DFT results

Compound, Symmetry, System, measured, Method, Remark, Highest Γ-point phonon frequency [cm^-1]
trigonal SnMoSe4, P3m1, -, -, vdW-DF, without LO-TO splitting, 254
orthorhombic PbSnSSe, Pmm2, -, -, DFT-LDA, without LO-TO splitting, 137
cubic Ca3AsSb, Pm-3m, -, -, GGA-PBEsol, without LO-TO splitting, 316
tetragonal ZnGaAlSe4, I-4, pressurized to 2 GPa, -, r²SCAN, without LO-TO splitting, 382
Mg2HfTiO6, Fm-3m, -, -, GGA-PBE, without LO-TO splitting, 917
orthorhombic LiCaN, Pnma, (001) plane strained biaxially by +1%, -, GGA-PBEsol, without LO-TO splitting, 609
ZrHfSi2, P21/m, -, -, PET-MAD-S 1.6 (machine-learned potential), without LO-TO splitting, 403
wurtzite GaAs, P63mc, at 2 GPa, "GaAs (P63mc): highest zone-centre phonon 267 cm⁻¹ (nanostructure, Raman scattering at room temperature)", SevenNet-l3i5 (machine-learned potential), without LO-TO splitting, 227
tetragonal InYAl2N4, P-42m, -, -, PET-OMat-S (machine-learned potential), without LO-TO splitting, 648
cubic SrTiO3, Pm-3m, +1.5% biaxial strain in the (001) plane, "unstrained SrTiO3 (cubic perovskite, Pm-3m): highest zone-centre phonon 546 cm⁻¹ (earlier experimental reports)", GGA-PBE, without LO-TO splitting, 508
tetragonal ordered Cd0.5Hg0.5Br2, P-4m2, -, -, PET-MAD-S 1.6+D3(BJ) (machine-learned potential), without LO-TO splitting, 191
cubic potassium hexabromoosmate(IV) (K2OsBr6), Fm-3m, -, -, GGA-PBEsol, without LO-TO splitting, 226